cubic Laves phase ScNi2, Ti on the Sc site (Ti_Sc), 1 out of 8 by DFT (r2SCAN) -> electronic DOS in a window of about ±0.4 eV centered on the Fermi energy 0.805 states/eV per atom
zinc-blende ZnSe(110) surface, 10.0 Å thick film by DFT (PBEsol) -> CBM depth below vacuum 3.87 eV [expt.: electron affinity = 4.12 eV ((110) face, photoemission ionisation energy minus band gap)]
rhombohedral GeSb2Se2Te2 (No. 160), neutral Te vacancy (V_Te) (next to 3 Sb), 28-atom cell, chemical potentials of the pure elements by DFT (r2SCAN) (remark: doubtful: it includes the strain energy of another functional's geometry) -> defect formation energy 1.51 eV
orthorhombic HfSnO4 (No. 65) by DFT (PBE) -> cell volume per atom 12.7 Å3/atom
trigonal NbMoS3Se (No. 156), Br on the S site (Br_S) (site 1 of 3), 1 out of 12 by DFT (LDA) (remark: doubtful: the cells may differ in a second way, such as a distortion that only some of them made, so their differences needn't come from the stated change) -> electronic DOS in a window of about ±0.4 eV centered on the Fermi energy 0.480 states/eV per atom
2H β-gallium monoselenide, Cl on the Se site (Cl_Se), +2.4% (0001) epitaxial strain, dopant fraction 1/16 by r2SCAN+D3(BJ) (remark: doubtful: the moment doesn't fit the electron count, so bands are partly filled on this k-mesh) -> net spin magnetic moment per cell 0.555 μ_B, max. atomic spin moment m_s 0.037 μ_B
monoclinic Mo4SSe3Te4 (No. 6), neutral Se vacancy (V_Se) (site 3 of 3), 24-atom cell, chemical potentials of the pure elements by TPSS (remark: doubtful: it includes the strain energy of another functional's geometry) -> defect formation energy 3.22 eV
C54-titanium disilicide(100) surface, 4.8 Å thick film by DFT (PBEsol) -> surface formation energy 2.23 J/m²
iron monoaluminide, (110)-cut slab, thickness ≈ 8 Å, Sn substituted for the outermost Al by DFT (PBEsol) -> net spin moment 1.06 Bohr magnetons per atom
orthorhombic NbMo3S8 (No. 25) by PBE+D3(BJ) (remark: doubtful) -> electronic DOS in a window of about ±0.4 eV centered on the Fermi energy 0.241 states/eV per atom
cubic boron monoarsenide(110) surface, 10.2 Å thick film by DFT (PBE) -> CBM depth below vacuum 4.72 eV
trigonal Hf2ZrC3(10-10) surface (No. 164), 11.4 Å thick film by DFT (PBE) -> mean distance to the closest neighbouring atom 2.223 Å, slab thickness between the outermost nuclei 10.07 Å, minimum distance between any two atoms 2.130 Å
Au3In (Pmmn) by DFT (PBE) (remark: doubtful: it includes the strain energy of another functional's geometry) -> ΔE_f -0.08 eV per atom
Cs2PdHgI5Cl (Fmm2) by SevenNet-0 (machine-learned potential) -> maximum phonon frequency at Γ (simulation cell) 233.8 cm-1
trigonal ordered WS1.5Se0.5 (No. 156), neutral Se vacancy (V_Se), 24-atom cell, chemical potentials of the pure elements by PBE+D3(BJ) -> defect formation energy 2.76 eV
cubic KP2 (No. 227) by DFT (LDA) -> calculated energy gap 0.00 eV
monoclinic Co3Al4 (No. 12) by DFT (PBE) -> electronic DOS in a window of about ±0.2 eV centered on the Fermi energy 0.891 states/eV per atom
monoclinic zirconium(IV) oxide, Y on the Zr site (Y_Zr), 1 out of 8 by DFT (PBE) -> lattice parameter a 5.272 Å, lattice parameter b 5.263 Å, cell parameter along the c axis 5.393 Å, mean distance between the dopant and its 7 nearest neighbours 2.290 Å, volumetric strain based on volume per atom 2.195 %
hexagonal ScAuGe (No. 186), neutral Sc on the Ge site (Sc_Ge), 36-atom cell, chemical potentials of the pure elements by DFT (LDA) (remark: doubtful: it includes the strain energy of another functional's geometry) -> defect formation energy 1.65 eV
CaF2 (Pmc21), (010) surface, 12.5 Å film by DFT (r2SCAN) -> calculated E_g (direct) 6.446 eV [expt.: bulk CaF2 (fluorite, Fm-3m): smallest direct gap = 11.7 eV (single crystal, Γ15-Γ1 interband transition, above exciton peak, reflection spectra)]
trigonal InAl2BP4(11-20) surface (No. 156), 7.5 Å thick film by DFT (PBEsol) -> CBM depth below vacuum 4.02 eV
A15 Mo3Ga (No. 223), Zn on the Ga site (Zn_Ga), 1 out of 8 by WC (remark: doubtful: it includes the strain energy of another functional's geometry) -> substitution energy E_sub 0.56 eV
ScRu, (110) film, about 9 Å thick, with Ti for the outermost Sc by DFT (PBE) -> mean distance to the closest neighbouring atom 2.611 Å, z_max − z_min of the atomic positions 6.563 Å, d_NN between a substituted site and the rest of the film 2.536 Å
rhombohedral HfTaC2 (No. 166), neutral Ta vacancy (V_Ta), 32 atoms/cell by DFT (r2SCAN) -> electronic DOS in a window of about ±0.4 eV centered on the Fermi energy 0.192 states/eV per atom